{"formula": "MoP2", "sg": "Cmc2_1", "case": "(010) slab, thickness t = 5.6 Å", "xc": "PBEsol", "surface energy [J/m2]": 1.6}
{"formula": "Ba3C", "sg": "P-31m", "case": "V_Ba[0] defect, 24-atom supercell, Ba-rich conditions", "xc": "PBE", "defect formation energy [eV]": 1.3}
{"formula": "InGaAlP3", "sg": "Imm2", "case": "(010) surface, 9.9 Å film", "xc": "PET-OMat-S (machine-learned potential)", "surface energy [J/m2]": 0.7}
{"formula": "Au2Pd", "sg": "I4/mmm", "case": "(001) slab, thickness t = 11.8 Å", "xc": "LDA", "surface energy [J/m2]": 1.5}
{"formula": "ScInGa2O6", "sg": "P-3m1", "case": "Ge substituting for Ga, 1 in 6", "xc": "r²SCAN", "remark": "doubtful: it includes the strain energy of another functional's geometry", "substitution energy [eV]": 2.3}
{"formula": "Ni", "sg": "Fm-3m", "experimental value": "ordered moment 0.6 μB (for Ni, reduced to saturation at 0 K)", "xc": "LDA", "density of states within about 0.4 eV of the Fermi level [states/eV per atom]": 1.575, "spin polarisation near the Fermi level [%]": -62.34, "largest spin moment on one atom [μB]": 0.602}
{"formula": "Mg2GeSiO6", "sg": "R3", "case": "Ga substituting for Si, 1 in 4", "xc": "PBE", "lattice constant a [Å]": 4.941, "lattice constant c [Å]": 13.87, "mean distance from the doped site to its 6 nearest neighbours [Å]": 1.995, "change in volume per atom [%]": 2.143}
{"formula": "thortveitite-type Cd2O7V2", "xc": "r²SCAN", "shear modulus (Hill average) [GPa]": 30.03, "Young's modulus (Hill average) [GPa]": 81.55, "Poisson's ratio (Hill average)": 0.358, "longitudinal speed of sound in a polycrystal [km/s]": 5.364, "transverse speed of sound in a polycrystal [km/s]": 2.525, "elastic Debye temperature [K]": 350.6}
{"formula": "S", "sg": "Pm-3m", "case": "(11-20) surface, 16.0 Å film", "xc": "PBEsol", "mean distance to the nearest neighbour [Å]": 2.450, "distance between the film's outermost nuclei [Å]": 13.93, "shortest distance between two atoms [Å]": 2.399}
{"formula": "HgSe2Zn", "sg": "R3m", "case": "V_Zn[0] defect, relative to the pure elements, supercell of 28 atoms", "xc": "LDA", "remark": "doubtful: it includes the strain energy of another functional's geometry", "defect formation energy [eV]": 2.9}
{"formula": "B2Ta", "sg": "Cmmm", "experimental value": "B2Ta (hexagonal, P6/mmm): density 12.54 g/cm³ (theoretical density)", "xc": "PBE", "lattice constant a [Å]": 3.102, "lattice constant b [Å]": 5.366, "lattice constant c [Å]": 3.328, "density [g/cm³]": 12.14, "mean distance to the nearest neighbour [Å]": 2.006, "mean distance from Ta to its 12 nearest neighbours [Å]": 2.444}
{"formula": "CrSiTe3", "sg": "R-3", "case": "two-dimensional structure, number of layers: 1", "xc": "r²SCAN", "largest spin moment on one atom [μB]": 3.002}
{"formula": "C2GePb3", "sg": "P3m1", "case": "(11-20) slab, thickness t = 3.9 Å", "xc": "PBEsol", "remark": "doubtful", "work function [eV]": 4.3}
{"formula": "NbO4Zr", "sg": "P-4m2", "xc": "PBEsol", "lattice constant a [Å]": 3.558, "lattice constant c [Å]": 5.061, "density [g/cm³]": 6.431, "mean distance to the nearest neighbour [Å]": 2.057, "mean distance from Zr to its 4 nearest neighbours [Å]": 2.072}
{"formula": "CoF4Ni", "sg": "Cmmm", "case": "(010) slab, thickness t = 13.3 Å", "xc": "CHGNet 0.3.0 (machine-learned potential)", "surface energy [J/m2]": 0.4}
{"formula": "Al2AsP", "sg": "R3m", "case": "(11-20) slab, thickness t = 4.0 Å", "xc": "HSE06@PBE", "ionization energy [eV]": 6.3}
{"formula": "Mo2Nb2SSe7", "sg": "P3m1", "case": "P_Se defect (site 5 of 7), sublattice concentration 1/21", "xc": "PBE+D3(BJ)", "substitution energy [eV]": 1.2}
{"formula": "AlInN2", "sg": "R-3m", "experimental value": "Al0.5In0.5N (alloy, wurtzite, P63mc): optical gap 2.56 eV (film, sputtered on sapphire, degenerate n-type 10^20-10^21 cm-3, Burstein-Moss shifted)", "xc": "LDA", "theoretical band gap [eV]": 2.0}
{"formula": "O2Ti(B)", "case": "(001) slab, thickness t = 12.7 Å", "experimental value": "TiO2 (rutile, P42/mnm): mean surface energy 2.2 J/m² (surface enthalpy)", "xc": "LDA", "remark": "doubtful: it includes the strain energy of another functional's geometry", "surface energy [J/m2]": 0.8}
{"formula": "CoCs3F6", "sg": "Fm-3m", "case": "(110) slab, thickness t = 10.2 Å", "xc": "PBE", "remark": "not the ground state; doubtful: the run may have ended in a false, metastable or unconverged electronic or spin state", "electron affinity [eV]": 4.5}
{"formula": "GeO4Si", "sg": "C2", "xc": "r²SCAN", "lattice constant a [Å]": 8.890, "lattice constant b [Å]": 5.025, "lattice constant c [Å]": 8.407, "β of the conventional cell [°]": 91.01}
{"formula": "Al3CuIrNi", "sg": "P4mm", "case": "(110) slab, thickness t = 4.2 Å", "xc": "PBE", "surface energy [J/m2]": 1.5}
{"formula": "Ga4Se3Te", "sg": "P3m1", "case": "Sb_Te defect, sublattice concentration 1/4", "xc": "PBE+D3(BJ)", "remark": "doubtful", "lattice constant c [Å]": 16.23}
{"formula": "S2Si", "sg": "Pa-3", "case": "(001) slab, thickness t = 5.7 Å", "xc": "PBEsol", "remark": "doubtful: the cells may differ in a second way, such as a distortion that only some of them made, so their differences needn't come from the stated change", "mean distance to the nearest neighbour [Å]": 2.130, "distance between the film's outermost nuclei [Å]": 4.859, "shortest distance between two atoms [Å]": 2.127}
{"formula": "6H-ZnS", "sg": "P63mc", "case": "neutral S vacancy (site 2 of 3), 36-atom cell, Zn-rich", "xc": "PW91", "remark": "doubtful: it includes the strain energy of another functional's geometry", "defect formation energy [eV]": 2.1}
{"formula": "In3O6Y", "sg": "Pm", "xc": "PBEsol", "volume [Å³/atom]": 12}
{"formula": "S2SeTeTi2", "sg": "P3m1", "xc": "r2SCAN+rVV10", "density of states within about 0.4 eV of the Fermi level [states/eV per atom]": 0.476}
{"formula": "Ga2Al2P3N", "sg": "Fmm2", "xc": "PBE", "highest zone-centre vibration of the computed cell [cm⁻¹]": 600.1, "energy of mixing from GaAlP2 and GaAlN2 in the P-4m2 structure [meV/atom]": 102.0}
{"formula": "Al2In3P5", "sg": "I-4m2", "case": "(100) slab, thickness t = 6.1 Å", "xc": "PBEsol", "mean distance to the nearest neighbour [Å]": 2.443, "distance between the film's outermost nuclei [Å]": 4.618, "shortest distance between two atoms [Å]": 2.357}
{"formula": "GeS2Se6Sn3", "sg": "P-3m1", "case": "H_i[0] defect, relative to the pure elements, supercell of 36 atoms", "xc": "SevenNet-0+D3(BJ) (machine-learned potential)", "defect formation energy [eV]": 0.0}
{"formula": "Nb2Ru2TaW", "sg": "P4mm", "case": "Hf_Ta defect, sublattice concentration 1/4", "xc": "SCAN", "density of states within about 0.4 eV of the Fermi level [states/eV per atom]": 0.771}
{"formula": "AgCa", "sg": "Cmcm", "case": "(010) slab, thickness t = 22.8 Å", "xc": "PBE", "mean distance to the nearest neighbour [Å]": 3.031, "distance between the film's outermost nuclei [Å]": 20.23, "shortest distance between two atoms [Å]": 2.875}